{"formula": "trigonal SrPb5Te6", "sg": "P-31m", "xc": "vdW-DF3-opt1", "calculated band gap [eV]": 0.2}
{"formula": "tetragonal Sr3MgIn2(110)", "sg": "P4/mmm", "case": "5.7 Å film", "xc": "HSE06", "density of states within about 0.2 eV of the Fermi level [states/eV per atom]": 0.798}
{"formula": "cubic Sc6Sn2O(111)", "sg": "Fm-3m", "case": "10.2 Å film", "xc": "r2SCAN", "density of states within about 0.2 eV of the Fermi level [states/eV per atom]": 1.230}
{"formula": "cubic TiW3(110)", "sg": "Fm-3m", "case": "11.1 Å film", "xc": "PBEsol", "surface energy [J/m2]": 3.1}
{"formula": "tetragonal ordered Mg0.2Cd0.4Hg0.4S(100)", "sg": "I-4m2", "case": "4.1 Å film", "xc": "HSE06", "mean distance to the nearest neighbour [Å]": 2.437, "distance between the film's outermost nuclei [Å]": 4.376, "shortest distance between two atoms [Å]": 2.376}
{"formula": "tetragonal NbRh", "sg": "P4/mmm", "case": "indium at the niobium position, 6.25% In", "xc": "WC", "density of states within about 0.4 eV of the Fermi level [states/eV per atom]": 0.838}
{"formula": "trigonal BaSc2S3", "sg": "P-3m1", "case": "indium at the scandium position, 1 in 8", "xc": "HSE06", "substitution energy [eV]": 3.6}
{"formula": "TlSbP2S6", "sg": "P21", "xc": "HSEsol", "calculated widest gap near the Fermi level [eV]": 2.980, "calculated gap between filled and empty levels [eV]": 2.980, "observed": "band gap = 2.34 eV (powder, diffuse reflectance)"}
{"formula": "hexagonal Ba2Sr3Ga5Sn", "sg": "P-6m2", "case": "neutral hydrogen at an interstitial site, 33-atom cell", "xc": "PBEsol", "largest shift of a host atom [Å]": 0.113}
{"formula": "tetragonal MgHfPt2As2", "sg": "I-42d", "xc": "optB88-vdW", "density of states within about 0.4 eV of the Fermi level [states/eV per atom]": 0.095}
{"formula": "monoclinic Sc6Pd5In", "sg": "C2/m", "case": "neutral palladium-site vacancy (site 3 of 3), 24-atom cell", "xc": "rev-vdW-DF2", "density of states within about 0.4 eV of the Fermi level [states/eV per atom]": 0.782}
{"formula": "orthorhombic YCuS2(100)", "sg": "Pnma", "case": "13.3 Å film", "xc": "HSE06", "surface energy [J/m2]": 0.5}